First-principles data

crystal; space group; system; method; remark; magnetic moment per atom [μB per atom]; measured
Co4NiAl3; P4mm; -; MS1; -; 0.71; -
NiGeF4; C2/c; at 3 GPa; GGA-PBEsol; -; 0.33; -
NbCo3Ge2; P6_3/mmc; -; AM05; -; 0.02; -
VNbFe4; F-43m; using the VReFe4 cell parameters; LDA (VWN); doubtful; 0.40; -
WCr2PtC; P4/mmm; (001) plane strained biaxially by +1%, remaining dimensions unchanged; rMGGAC; -; 0.00; -
FeGaI6; Cm; at 0.5 GPa; rev-vdW-DF2; -; 0.62; -
FeCo3Al2; P4/mmm; +1% uniaxial strain along [001], other dimensions held; r²SCAN; -; 0.87; -
V2MoS6; P-1; -; HSE; -; 0.21; -
Co6Ni2SiGe3; P3m1; -; GGA-PBEsol; -; 0.01; -
FeCoPd6; P4/mmm; at 7.5 GPa; HSE; -; 0.98; -
CoRuBr6; C2/m; -; HSE; -; 0.37; -
Hf2CoAl3; P6_3/mmc; -; rSCAN; -; 0.29; -
Fe4Co3PdB4; Amm2; +1.8% shear strain between [100] and [010]; GGA-PBEsol; -; 0.82; -
Ce2GeBr2; P-3m1; -; HSE06+D3(BJ); -; 0.40; -
TaCoNiGa; P4_2/mmc; -; HSE; doubtful; 0.51; -
UCoGa; P-62m; ε_biax = +1.6% in the (0001) plane; GGA-PBEsol; -; 0.36; unstrained UCoGa (P-62m): saturation moment per atom 0.2167 μB (spontaneous magnetization)
BaNiO2; P3_121; ferromagnetic alignment; r²SCAN; -; 0.50; -
Hf2VS6; R-3; ε_biax = -3% in the (0001) plane; HSE06+D3(BJ); -; 0.11; -
MoRu6Co3; P3m1; ε_biax = +2% in the (10-10) plane; GGA-PBEsol; -; 0.40; -
FeRh4ZnSn2; P4/mmm; -; HSE; not the ground state; 0.53; -
VW3Se5Te3; P3m1; -; TM; -; 0.09; -
MgCdCo2O4; Cmmm; -; r²SCAN; -; 0.75; -
Mn2Fe5Pd3; P2/m; -; r²SCAN; -; 2.24; -
Mg2Fe3Al; R-3m; -; BLYP; -; 0.95; -